Calculated properties

With MACE-MPA-0 (machine-learned potential), we obtain for ordered Cs$_{0.5}$Li$_{0.5}$NbS$_3$ in R32, No. 155 a ΔH$_f$ of -0.81 eV atom⁻¹.
Calculations on ordered SrHf$_{0.5}$Zr$_{0.5}$O$_3$ in Fm$\bar{3}$m, No. 225 with LDA yield a theoretical energy band gap of 3.34 eV.
With SevenNet-0 (machine-learned potential), we obtain for Bi$_4$NO$_4$I in C2/m, No. 12 an average volume per atom of 19.6 A^3/atom.
Calculations on Ni$_2$Cu$_5$ intermetallic in R$\bar{3}$m, No. 166 ((0001)-plane biaxial strain: -1.2%) with MEAM (force field) yield a ΔE vs. the undeformed cell of 3.482 meV/atom and a half-trace of the in-plane stress tensor (compression negative) of -4.180 GPa.
Calculations on calcium cerium iron oxide (CaCeFe$_2$O$_6$) in R32, No. 155 (at p = 8 GPa) with PBE (remark: doubtful) yield a density of states within about 0.2 eV of the Fermi energy of 0.779 states/eV per atom and a degree of spin polarisation around E$_F$ of -63.33 %.
Calculations on ordered Na$_{0.5}$Li$_{0.5}$TaO$_3$ in Pmm2, No. 25 with SevenNet-0+D3(BJ) (machine-learned potential) yield an average volume per atom of 12.5 A^3/atom.
Calculations on Mg3Al4 in C2/m (+1% biaxial strain in the (001) plane) with LDA yield a density of states at the Fermi level of 0.390 states/eV per atom, a ΔE vs. the undeformed cell of 1.225 meV/atom and a half-trace of the in-plane stress tensor (compression negative) of 0.920 GPa.
Calculations on Al$_3$PAs$_2$ in Imm2, No. 44 with PBE yield a hole conductivity effective mass (directional harmonic mean) of 0.267 m0.
Calculations on a nanosheet of ordered W$_{0.5}$Mo$_{0.5}$Te$_2$ (+1% equibiaxial in-plane strain) with PBE0@PBE yield a VBM depth below vacuum of 5.32 eV.
With PBEsol, we obtain for Sc2GaAlO6 in R3 a lattice parameter a of 5.100 Å, a lattice constant c of 13.72 Å, a density of 4.556 g cm⁻³, a mean nearest-neighbor separation of 1.945 Å, a minimum first-shell distance around Ga of 1.949 Å and a longest Ga–X distance (X = first-shell neighbor) of 2.083 Å.
Calculations on Ti$_2$HfCN$_2$ in P$\bar{3}$m1, No. 164 with PET-OMat-S (machine-learned potential) yield a shear modulus (VRH average) of 164.8 GPa, an E$_{VRH}$ of 404.5 GPa, an elastic constant C$_{11}$ of 464.1 GPa, an elastic constant C$_{12}$ of 137.7 GPa, an elastic constant C$_{13}$ of 142.8 GPa and an elastic constant C$_{33}$ of 448.9 GPa.
Calculations on copper cobalt tin selenide in C2, No. 5 with r2SCAN yield a maximum atom-resolved spin moment of 2.306 Bohr magnetons.
Calculations on tantalum vanadium oxide (TaVO$_5$) in I4mm, No. 107 (at p = 6 GPa) with rev-vdW-DF2 yield an average volume per atom of 16.3 A^3/atom. Experiment gives TaVO5 (Pnma) at ambient pressure a volume of 16.19 Å³/atom (diffraction).
With PBEsol, we obtain for potassium scandium zirconium oxide (KScZr$_2$O$_6$) in I$\bar{4}$2m, No. 121 a density of 4.748 g cm⁻³, a mean nearest-neighbor separation of 2.155 Å, a lattice parameter a of 5.538 Å, a lattice constant c of 8.267 Å and an average nearest-neighbor distance at the 6-coordinate Zr site of 2.087 Å.
Calculations on Ag5NiSn2 in Pmmn with PBE yield a density of states within about 0.4 eV of the Fermi energy of 0.392 states/eV per atom.
With LDA, we obtain for zirconium(IV) selenide in P$\bar{3}$m1, No. 164 (uniaxially strained by -4.5% along [11$\bar{2}$0]) a ΔE vs. the undeformed cell of 17.33 meV/atom and an axial stress under uniaxial loading (tensile positive) of -5.224 GPa.
Calculations on bismuth monotelluride in R$\bar{3}$m, No. 166 with LDA (remark: doubtful) yield a Fermi-surface average of v$_F$ of 11.24 10⁵ m/s.
Calculations on AgInAu2Sn in P3m1 (-2.4% biaxial strain in the (10-10) plane) with PBE yield an average volume per atom of 22.4 A^3/atom.
Calculations on a nanosheet of WSeTe with PBE yield an EA of 3.50 eV.
Calculations on Al2BP3 in P3m1 (on the lattice of Ga2BP3) with rev-vdW-DF2 yield a hole conductivity effective mass (directional harmonic mean) of 0.348 m0.
With PBE, we obtain for IrRhCo$_8$ intermetallic in P3m1, No. 156 ((0001)-plane biaxial strain: -1.5%) an average volume per atom of 11.6 A^3/atom.
Calculations on palladium gold indium germanide (Pd$_2$Au$_3$In$_2$Ge$_3$) in P2/m, No. 10 with PBE yield a density of states within about 0.2 eV of the Fermi energy of 0.390 states/eV per atom.
With LAK, we obtain for chromium titanium silicide (Cr$_3$TiSi$_4$) in R3, No. 146 (same cell size and shape as Cr$_3$MnSi$_4$) a density of states within about 0.2 eV of the Fermi energy of 0.475 states/eV per atom.
With CHGNet 0.3.0 (machine-learned potential), we obtain for BAlSb2 in R3m (remark: doubtful: it relaxed to a cell whose proportions differ from the given one's by over 8%) an average volume per atom of 22.8 A^3/atom.
Calculations on RbBa$_2$PCl$_2$ in P$\bar{6}$m2, No. 187 (same cell size and shape as CsBa$_2$PCl$_2$) with PET-OMat-S (machine-learned potential) yield a lowest optical-branch frequency at the BZ center (negative for an imaginary mode) of 31.90 1/cm.
With PBEsol, we obtain for ordered Si$_{0.5}$Ge$_{0.5}$ in Pmma, No. 51 ((100)-plane biaxial strain: +1.2%) a longest Ge–X distance (X = first-shell neighbor) of 2.451 Å and an out-of-plane strain ε$_⊥$ for the (100) orientation of -0.556 %.
Calculations on PbSn2SSe2 in P3m1 with vdW-DF-cx yield a bulk elastic modulus of 56 GPa.
Calculations on AlBP2 in P-4m2 with PBE yield a theoretical energy band gap of 0.72 eV.
Calculations on CsCl-type MnPd (uniaxially strained by -1% along [001]) with PBEsol yield a magnetic moment per atom of 0.00 μB/atom.
Calculations on VCo2Al in Fm-3m with BLYP yield an average volume per atom of 12.3 A^3/atom.
With LAK, we obtain for HfZrTi2O8 in Imm2 an effective mass of electrons of 1.41 m0.
With PBE, we obtain for Fe$_3$Rh$_3$AsP$_2$ in Pm, No. 6 a magnetic moment per atom of 0.69 μB/atom.